{"formula": "BaPdTe", "sg": "Cmcm", "xc": "SevenNet-0 (machine-learned potential)", "mean atomic volume [A^3/atom]": 30}
{"formula": "NiAs-type AlAs", "sg": "P63/mmc", "case": "uniaxial strain ∥ [0001]: -1%", "experiment": "unstrained AlAs (F-43m): volume = 22.67 Å³/atom (diffraction)", "xc": "DFT (r2SCAN)", "mean atomic volume [A^3/atom]": 18}
{"formula": "YZrN2", "sg": "P4/mmm", "xc": "vdW-DF-cx", "mean atomic volume [A^3/atom]": 13}
{"formula": "PtPd", "sg": "P-6m2", "xc": "PET-MAD-S 1.6 (machine-learned potential)", "mean atomic volume [A^3/atom]": 15}
{"formula": "InS", "sg": "Pnnm", "experiment": "volume = 23.29 Å³/atom (diffraction)", "xc": "PET-OMat-S (machine-learned potential)", "mean atomic volume [A^3/atom]": 27}
{"formula": "HfZr2Cu", "sg": "P4/mmm", "xc": "HISS", "mean atomic volume [A^3/atom]": 20}
{"formula": "YScIn2N4", "sg": "P2/m", "case": "+1.2% isotropic strain within the (001) plane", "xc": "TM", "mean atomic volume [A^3/atom]": 13}
{"formula": "HfWO5", "sg": "Amm2", "xc": "DFT (PBEsol)", "mean atomic volume [A^3/atom]": 14}
{"formula": "C49 TiSi2", "experiment": "TiSi2 (Fddd): volume = 14.14 Å³/atom (diffraction)", "xc": "DFT (PBEsol)", "mean atomic volume [A^3/atom]": 14}
{"formula": "Sn2CGe", "sg": "P-4m2", "xc": "DFT (r2SCAN)", "mean atomic volume [A^3/atom]": 22}
{"formula": "Cs3NbSeTe3", "sg": "R3m", "xc": "DFT (r2SCAN)", "mean atomic volume [A^3/atom]": 48}
{"formula": "Nowotny–Juza LiZnAs", "case": "at 4.5 GPa", "xc": "DFT (r2SCAN)", "mean atomic volume [A^3/atom]": 16}
{"formula": "Cr2Mn", "sg": "Cmcm", "xc": "MEAM (force field)", "mean atomic volume [A^3/atom]": 12}
{"formula": "Hf2CSb", "sg": "P63/mmc", "xc": "DFT (r2SCAN)", "mean atomic volume [A^3/atom]": 17}
{"formula": "c-ZrO2", "experiment": "volume = 11.34 Å³/atom (diffraction)", "xc": "r²SCAN+D3(BJ)-ATM", "mean atomic volume [A^3/atom]": 11}
{"formula": "hexagonal ZrO", "sg": "P-62m", "case": "+1.6% uniaxial strain along [1-100]", "experiment": "unstrained ZrO (Fm-3m): volume = 12.33 Å³/atom (diffraction)", "xc": "LAK", "mean atomic volume [A^3/atom]": 13}
{"formula": "HfIrCu", "sg": "Cmcm", "case": "-2.25% isotropic strain within the (010) plane", "xc": "hybrid DFT (HSE06)", "mean atomic volume [A^3/atom]": 16}
{"formula": "LiAlS2", "sg": "I-42d", "xc": "DFT-LDA", "mean atomic volume [A^3/atom]": 19}
{"formula": "Mg4CuAl", "sg": "I422", "xc": "N12", "mean atomic volume [A^3/atom]": 19}
{"formula": "MgCd3S4", "sg": "Pmm2", "xc": "DFT (r2SCAN)", "mean atomic volume [A^3/atom]": 25}
{"formula": "Sb2S5", "sg": "Fdd2", "xc": "TM", "remark": "doubtful: it relaxed to a cell whose proportions differ from the given one's by over 8%", "mean atomic volume [A^3/atom]": 35}
{"formula": "PdPt2TeS5", "sg": "Cm", "xc": "rVV10", "mean atomic volume [A^3/atom]": 21}
{"formula": "Ba2ZrSnO6", "sg": "Fm-3m", "xc": "LAK", "mean atomic volume [A^3/atom]": 15}
{"formula": "Pd2CuAl3", "sg": "P4/mmm", "xc": "optB88-vdW", "mean atomic volume [A^3/atom]": 14}